{"formula": "BaAlSi", "sg": "P-6m2", "case": "ε_biax = -1% in the (0001) plane", "xc": "PBEsol", "remark": "without LO-TO splitting", "top zone-centre optical mode [cm^-1]": 435}
{"formula": "Ca2SnTiO6", "sg": "P4/mmm", "xc": "SevenNet-0 (machine-learned potential)", "remark": "without LO-TO splitting", "top zone-centre optical mode [cm^-1]": 786}
{"formula": "alpha-NiS", "case": "ε_biax = +2.4% in the (11-20) plane", "xc": "PBEsol", "remark": "without LO-TO splitting", "top zone-centre optical mode [cm^-1]": 280, "experiment": "unstrained NiS (R3m): highest zone-centre phonon = 370 cm⁻¹ (Raman)"}
{"formula": "Hg2ZnTe3", "sg": "Imm2", "case": "+1.5% (010) biaxial strain, out-of-plane dimension fixed", "xc": "Stillinger-Weber (force field)", "remark": "without LO-TO splitting", "top zone-centre optical mode [cm^-1]": 251}
{"formula": "LuTe", "sg": "Fm-3m", "case": "on the lattice of LuSe", "xc": "PET-OMAD-S (machine-learned potential)", "remark": "without LO-TO splitting", "top zone-centre optical mode [cm^-1]": 192}
{"formula": "CaRh2", "sg": "Fd-3m", "xc": "PET-OMat-S (machine-learned potential)", "remark": "without LO-TO splitting", "top zone-centre optical mode [cm^-1]": 249}
{"formula": "inverse perovskite Sc3InN", "xc": "PBEsol", "remark": "without LO-TO splitting", "top zone-centre optical mode [cm^-1]": 488}
{"formula": "PtPdGa2", "sg": "P4/mmm", "xc": "AM05", "remark": "without LO-TO splitting", "top zone-centre optical mode [cm^-1]": 201}
{"formula": "In3GaAs4", "sg": "R3m", "case": "+1.6% biaxial strain in the (0001) plane", "xc": "r²SCAN", "remark": "without LO-TO splitting", "top zone-centre optical mode [cm^-1]": 250}
{"formula": "TaCuAl2", "sg": "I4/mmm", "case": "cell parameters taken from TaTiAl2", "xc": "PBEsol", "remark": "without LO-TO splitting", "top zone-centre optical mode [cm^-1]": 290}
{"formula": "Co2NiAg", "sg": "R3m", "xc": "MACE-MPA-0 (machine-learned potential)", "remark": "without LO-TO splitting", "top zone-centre optical mode [cm^-1]": 241}
{"formula": "LaYO3", "sg": "P3m1", "case": "under uniaxial strain of -0.75% in the [0001] direction", "xc": "PBEsol", "remark": "without LO-TO splitting", "top zone-centre optical mode [cm^-1]": 496}
{"formula": "Mn6CdGaC2", "sg": "P4/mmm", "xc": "SevenNet-0 (machine-learned potential)", "remark": "without LO-TO splitting", "top zone-centre optical mode [cm^-1]": 606}
{"formula": "Mg2TiZrO6", "sg": "R3", "xc": "rigid-ion Morse (force field)", "remark": "without LO-TO splitting", "top zone-centre optical mode [cm^-1]": 794}
{"formula": "Ga2AlN3", "sg": "P3m1", "case": "under uniaxial strain of +1.5% in the [11-20] direction", "xc": "LDA", "remark": "without LO-TO splitting", "top zone-centre optical mode [cm^-1]": 760}
{"formula": "Hf2ZrSe6", "sg": "P-31m", "case": "3 GPa", "xc": "r2SCAN+rVV10", "remark": "without LO-TO splitting", "top zone-centre optical mode [cm^-1]": 242}
{"formula": "SnSi5", "sg": "P-3m1", "xc": "GFN1-xTB (tight binding)", "remark": "without LO-TO splitting", "top zone-centre optical mode [cm^-1]": 469}
{"formula": "La2Co2I", "sg": "P-6m2", "xc": "PET-OMat-S (machine-learned potential)", "remark": "without LO-TO splitting", "top zone-centre optical mode [cm^-1]": 221}
{"formula": "Pb3Zr2HfO9", "sg": "Pm", "xc": "MACE-MPA-0 (machine-learned potential)", "remark": "without LO-TO splitting", "top zone-centre optical mode [cm^-1]": 712}
{"formula": "HfNb", "sg": "C2/m", "xc": "MACE-MPA-0 (machine-learned potential)", "remark": "without LO-TO splitting", "top zone-centre optical mode [cm^-1]": 159}
{"formula": "TlCl", "sg": "Fm-3m", "case": "under uniaxial strain of +0.75% in the [001] direction", "xc": "PBE", "remark": "without LO-TO splitting", "top zone-centre optical mode [cm^-1]": 62, "experiment": "unstrained TlCl (CsCl type, Pm-3m): zone-centre TO phonon = 63.7 cm⁻¹"}
{"formula": "Ca2ZrTiO6", "sg": "I4/m", "xc": "rigid-ion Morse (force field)", "remark": "without LO-TO splitting", "top zone-centre optical mode [cm^-1]": 934}
{"formula": "L12 LaPb3", "xc": "rev-vdW-DF2", "remark": "without LO-TO splitting", "top zone-centre optical mode [cm^-1]": 110}
{"formula": "hexagonal close-packed Mg", "case": "ε_biax = -2.4% in the (11-20) plane", "xc": "PBEsol", "remark": "without LO-TO splitting", "top zone-centre optical mode [cm^-1]": 272, "experiment": "unstrained Mg (hcp, P63/mmc): highest zone-centre phonon = 7.23 THz (290 K, Γ3+ mode, from force-constant fit to measured phonon data)"}